Calculated properties

Ni2Ir3RuSi3 (P3m1, #156), [0001] axis strained uniaxially by -1% | r2SCAN meta-GGA | V/N 14.2 Å3/atom
CSi5 (Imm2) | DFT (PBE) | V/N 16.8 Å3/atom
BAs (P63/mmc), -1.5% biaxial strain in the (0001) plane | r²SCAN+rVV10 | V/N 17.9 Å3/atom; vs experiment: unstrained BAs (F-43m): volume 13.63 Å³/atom (diffraction)
SnGe2SeTe2 (P3m1), +0.75% biaxial strain in the (0001) plane | DFT (PBEsol) | V/N 26.4 Å3/atom
palladium (Im-3m, #229) | GFN1-xTB (tight binding) | V/N 15.8 Å3/atom; vs experiment: Pd (Fm-3m): volume 14.75 Å³/atom (diffraction)
MgF2 (Imma), started as Imma | PET-MAD-S 1.6+D3(BJ) (machine-learned potential) | V/N 17.9 Å3/atom; vs experiment: MgF2 (P42/mnm): volume 10.73 Å³/atom (diffraction)
SnGe7O8 (Cm) | rVV10 | V/N 17.1 Å3/atom
Zn2HgSe3 (Immm, #71) | PBE+D3 | V/N 20.6 Å3/atom